Calculated properties

Calculations on Ca incorporated on the Sr sublattice (Ca_Sr) in SrCu₄Sn₂ (space group I4/mcm, no. 140) (1 in 4) with DFT (PBEsol) yield a D(E) averaged from about 0.4 eV below to about 0.4 eV above E_F of 0.287 states/eV per atom. With PET-OMat-S (machine-learned potential), we obtain for Cs3RbKNaAs2 (space group P3m1) a polycrystalline transverse sound velocity of 1.163 km/s and a Debye temperature from elastic wave velocities of 110.0 K. With DFT (PBEsol), we obtain for Mg₈Ag₈Zn₁₅Ga (space group I4̄m2, no. 119) a D(E) averaged from about 0.4 eV below to about 0.4 eV above E_F of 0.274 states/eV per atom. With r2SCAN meta-GGA, we obtain for ordered Sc₀.₂Al₀.₈N (space group Cm, no. 8) an a of 10.49 Å, a b of 3.151 Å and a cell parameter along the c axis of 7.769 Å. Calculations on c-Zr3N4 (space group I-43d) with WC yield a calculated widest gap in the density of states around E_F of 0.576 eV and a calculated gap between the highest occupied and lowest unoccupied levels of 0.576 eV. Experimentally, Zr3N4 (I-43d) has a band gap of 1.6 eV (cubic Th3P4 type, direct; spectroscopy combined with theory, soft X-ray spectroscopy). Calculations on AuCl₂ (space group Cmce, no. 64) with r2SCAN+D3(BJ) yield a mean atomic volume of 24.7 Å³ per atom. Measurements on AuCl2 (P-1) find a volume of 25.38 Å³/atom (diffraction). Calculations on a neutral Mg-on-Ag antisite (Mg_Ag) (next to 6 Ag, 2 Al and 6 Mg) in Mg₅Ag₆Al (space group C2/m, no. 12) (24-atom cell) with r2SCAN+D3(BJ)-ATM yield a D(E) averaged from about 0.4 eV below to about 0.4 eV above E_F of 0.258 states/eV per atom. Calculations on a (001) film of Mg5TiIr6 (about 13 Å thick ({110} on the underlying cubic axes), with Zn for the outermost Mg) with r2SCAN meta-GGA yield a D(E) averaged from about 0.2 eV below to about 0.2 eV above E_F of 0.398 states/eV per atom. Calculations on a neutral Ge-on-Ir antisite (Ge_Ir) (4-fold site) in La₂AgIr₃Ge₄ (space group C222, no. 21) (30-atom cell, from the pure elements) with DFT (PBEsol) yield a ΔE_f of -0.08 eV. With r2SCAN meta-GGA, we obtain for a neutral Sc-on-Cu antisite in Sc3NiCu2 (space group Cmmm) (24-atom cell, from the pure elements) a ΔE_f of 1.73 eV. Calculations on Zn substituting for In (site 2 of 2) in CoIn (space group P6/mmm) (1 in 18) with PBEsol+DMFT yield a largest persistent d-electron local moment in the paramagnet of 0.686 μ_B and a largest instantaneous d-shell moment m_inst of 1.504 μ_B. Calculations on V₃Cu(010) surface (space group Cmmm, no. 65) (9.7 Å film) with HSE06 hybrid DFT yield an electron work function of 4.41 eV. With r2SCAN meta-GGA, we obtain for Ga₂Ge₂O₇ (space group C2/c, no. 15) a m_e* of 0.31 m_e. Calculations on the (100) surface of IrAsTe (space group Pmn21) (13.8 Å film) with DFT (PBEsol) yield an electron work function of 4.87 eV. Calculations on Co substituting for Ni in SrNiCu2Ga4 (space group R-3m) (1 in 4) with DFT (PBEsol) yield a D(E) averaged from about 0.4 eV below to about 0.4 eV above E_F of 0.387 states/eV per atom. With TASK, we obtain for Ge incorporated on the Ga sublattice (Ge_Ga) (site 1 of 2) in Mn₅ZnGa₄ (space group P4/mmm, no. 123) (25% Ge) a D(E) averaged from about 0.4 eV below to about 0.4 eV above E_F of 0.486 states/eV per atom, a spin polarization near the Fermi level of -36.68 %, a net magnetic moment of the simulation cell (spin only) of 16.79 μ_B and a highest spin moment of any atom of 3.612 μ_B. With r2SCAN+SOC, we obtain for Pb incorporated on the Al sublattice (Pb_Al) in BaMgPdAl (space group R3m, no. 160) (1 in 8) a D(E) averaged from about 0.4 eV below to about 0.4 eV above E_F of 0.652 states/eV per atom. With r2SCAN meta-GGA, we obtain for LaTaO₄(101) surface (space group I4₁/a, no. 88) (4.9 Å film) an ionization potential of 7.07 eV. Calculations on PtNi₆ (space group R3̄, no. 148) with DFT-LDA yield a net magnetization of 0.57 μB per atom. Calculations on TaPt₂S₃Se₃ (space group Cm, no. 8) with r2SCAN meta-GGA (remark: doubtful: it includes the strain energy of another functional's geometry) yield an E_f of -0.59 eV per atom. With MACE-MPA-0 (machine-learned potential), we obtain for ordered Mg₀.₂₅Zn₀.₇₅Pd (space group P4/mmm, no. 123) a K_0 of 114 GPa. Calculations on Y₂OsNiSi₃Ge (space group Pm, no. 6) with HSE06 hybrid DFT yield a calculated bandgap of 0.00 eV. With HSEsol, we obtain for PbCd₂ZnSe₄(010) surface (space group Cm, no. 8) (4.2 Å film) (remark: doubtful: it includes the strain energy of another functional's geometry) a γ_surf of 0.20 J m-2. With r2SCAN meta-GGA, we obtain for Ga5P2As2Sb (space group Cm) an E_f of -0.41 eV per atom. With HSE06 hybrid DFT, we obtain for CsO₃Br (space group R3m, no. 160) an a of 6.576 Å, a cell parameter along the c axis of 8.530 Å, a ρ of 4.067 g cm⁻³, a nearest-neighbor distance averaged over all atoms of 1.971 Å and a separation of the closest pair of atoms of 1.646 Å. As measured, it has a = 6.506, c = 8.23 Å (298 K, X-ray powder diffraction). Calculations on Rb₃LaCl₆ (space group C2/m, no. 12) with DFT (PBEsol) yield an E_f of -2.19 eV per atom. Calculations on Pb incorporated on the In sublattice (Pb_In) (site 2 of 3) in ordered In₁.₅Ga₁.₅BAs₄ (space group Pm, no. 6) (1 in 6) with r2SCAN meta-GGA yield an a of 6.972 Å, a b of 3.968 Å, a cell parameter along the c axis of 13.20 Å, an average nearest-neighbor distance at the 4-coordinate dopant site of 2.725 Å and a ΔV_atom/V_atom of 1.294 %. Calculations on Li incorporated on the Cu sublattice (Li_Cu) in Cu₃AsS₄ (space group P4̄3m, no. 215) (1 in 12) with r2SCAN meta-GGA yield an a of 5.271 Å, an average nearest-neighbor distance at the 4-coordinate dopant site of 2.371 Å and a ΔV_atom/V_atom of 0.629 %. Calculations on YScPt₂(110) surface (space group Fm3̄m, no. 225) (9.5 Å film) with r2SCAN meta-GGA yield an electron work function of 3.27 eV. With DFT-LDA, we obtain for Sb incorporated on the Mg sublattice (Sb_Mg) in orthorhombic MgSiN₂ (25% Sb) (remark: doubtful: the moment doesn't fit the electron count, so bands are partly filled on this k-mesh) a net magnetic moment of the simulation cell (spin only) of 0.879 μ_B and a highest spin moment of any atom of 0.576 μ_B. Calculations on ordered FeCo₂In₀.₂₅Ga₀.₇₅ (space group Pm3̄m, no. 221) with PET-OMat-S (machine-learned potential) yield an E_f of -0.14 eV per atom. With DFT (PBEsol), we obtain for Se substituting for Cl in K4AuCl3 (space group Pm-3m) (1 in 12) a net magnetic moment of the simulation cell (spin only) of 1 μ_B and a highest spin moment of any atom of 0.719 μ_B.